Computed values

We ran HISS on a neutral Hf vacancy (next to 5 Ge, 5 Hf and 5 Ti) in Hf5Ti5Ge6 (space group Amm2) (32-atom cell) and found that its density of states within about 0.4 eV of the Fermi level is 0.372 states/eV per atom.

When Li2BaSiTe4 (space group I-42m) is calculated with SOGGA (remark: doubtful), the mean electronic relative permittivity is 6.927 and the long-wavelength refractive index (mean over directions) is 2.632.

When the neutral point defect Li_i in Sc2IrInO8 (space group Cmmm) (cell size N_atoms = 24) is calculated with r2SCAN, the density of states within about 0.4 eV of the Fermi level is 0.403 states/eV per atom.

When the (101) surface of Sc2Sb (space group P4/nmm) (14.7 Å film) is calculated with LDA, the density of states within about 0.2 eV of the Fermi level is 1.335 states/eV per atom.

We ran HSE06 on the (11-20) surface of BaPdNiGa (space group R3m) (8.6 Å film) and found that its work function is 2.88 eV.

We ran r²SCAN+D3(BJ) on Bi2Se2Te (space group R3m) and found that its volume is 30.8 Å³/atom. Experimentally, Bi2Se2Te (R-3m) has a volume of 29.43 Å³/atom (diffraction).

We ran PBEsol on Sr2RhGa(11-20) (space group R3m) (t_film = 10.7 Å) and found that its work function is 2.95 eV.

We ran r²SCAN+rVV10 on Mg2Cd3HgTe6 (space group P-4m2) and found that its theoretical widest gap near the Fermi level is 1.171 eV and its theoretical gap between filled and empty levels is 1.171 eV.

When CrN2(11-20) (space group P-6m2) (t_film = 8.0 Å) is calculated with r2SCAN (remark: doubtful), the net magnetic moment is 0.22 μB/atom.

We ran PBEsol+D3(BJ) on Al2InGaN4 (space group Cm) (remark: doubtful: it includes the strain energy of another functional's geometry) and found that its energy of mixing from AlGaN2 and AlInN2 in the P3m1 structure is 2.832 meV/atom.

We ran PBEsol on Ti6CoCu5 (space group Cmm2) and found that its elastic Debye temperature is 437.5 K.

When the (010) surface of CdGePAs (space group Cc) (16.5 Å film) is calculated with PBEsol+D3(BJ), the electron affinity is 4.38 eV.

When Cs2CaCdI6 (space group P-3m1) is calculated with HSE06, the volume is 46.4 Å³/atom.

When Pd4CuAgSn8 (space group C2/m) is calculated with TM (remark: doubtful: it includes the strain energy of another functional's geometry), the formation energy is -0.35 eV/atom.

We ran r2SCAN on the (11-20) surface of CaScCu2Ga2 (space group P-3m1) (6.4 Å film) and found that its work function is 4.03 eV.

We ran r²SCAN+SOC on NbVMo2B4(010) (space group Amm2) (t_film = 7.9 Å) and found that its work function is 4.23 eV.

We ran BLYP on HfTiRh6In4 (space group Amm2) (remark: doubtful: it includes the strain energy of another functional's geometry) and found that its formation energy is -0.50 eV/atom.

When the neutral point defect Si_Co (next to 3 Ge, 8 Ni and 2 Si) in Co2Ni6SiGe3 (space group Pm) (cell size N_atoms = 24) is calculated with LDA, the density of states within about 0.4 eV of the Fermi level is 0.489 states/eV per atom.

We ran OFR2 on the point defect Ag_Cu in Ca3Ni4Cu4 (space group I-42m) (1-in-12 replacement) (remark: doubtful: it includes the strain energy of another functional's geometry) and found that its substitution energy is 0.09 eV.

We ran r2SCAN on the (001) surface of RbInPo (space group Cmcm) (13.8 Å film) and found that its electron affinity is 2.94 eV.

When a thin (001)-oriented layer of Zr3Au2Zn4 (~14 Å thick ({10-11} of the parent hexagonal lattice), outermost Zn replaced by Mg) is calculated with r2SCAN, the work function is 3.65 eV.

We ran rev-vdW-DF2 on TaWO4 (space group Cm) (remark: doubtful: the average over energy may be far from the value at the Fermi level itself, and can even change the other way) and found that its density of states within about 0.4 eV of the Fermi level is 0.378 states/eV per atom.

When a two-dimensional crystal of Sn2HfSiO6 (space group R3) (4-layer slab) is calculated with r2SCAN (remark: doubtful), the electron affinity is 2.37 eV.

When the (100) surface of Ag2HgSiSe4 (space group I-42m) (5.8 Å film) is calculated with WC, the theoretical band gap is 1.14 eV.